First-principles data

* ceria (CeO2) (Fm-3m), (001)-plane biaxial strain: -0.75%: r2SCAN atomic volume 13 Å³ per atom; vs experiment: unstrained CeO2 (Fm-3m): volume = 13.20 Å³/atom (diffraction)